First-principles data

| Compound | Space group | Case | Theory | Result | expt. |
|---|---|---|---|---|---|
| monoclinic purple tungsten oxide | - | +1.5% biaxial strain parallel to (001) | DFT (r2SCAN) | lattice parameter a 14.26 angstrom; b-axis length 3.843 angstrom; cell length c 17.57 angstrom; ρ_calc 7.556 g/cm³; average nearest-neighbor distance 1.895 angstrom; shortest W nearest-neighbour distance 1.780 angstrom | W18O49 (P2/m): a = 18.318, b = 3.783, c = 14.028 Å (diffraction structure refinement, on the paper's own axes); W18O49 (γ-tungsten oxide (WO2.72), monoclinic, P2/m): density = 7.78 g/cm³ (X-ray) |
| Cs2LiBiCl6 | Fm-3m | - | vdW-DF-cx | bulk elastic modulus 23 GPa | - |
| SrPtIn6 | P4/mmm | - | DFT (r2SCAN) | lattice parameter a 4.718 angstrom; cell length c 9.323 angstrom; ρ_calc 7.774 g/cm³; average nearest-neighbor distance 2.896 angstrom | - |
| MgCd2ZnS4 | P-42m | - | DFT-PBEsol | harmonic average of the effective mass of holes over crystal directions 0.400 m_e; Hill shear modulus 20.84 GPa; aggregate Young's modulus Y (VRH) 56.45 GPa; C11 81.70 GPa; C12 56.51 GPa | - |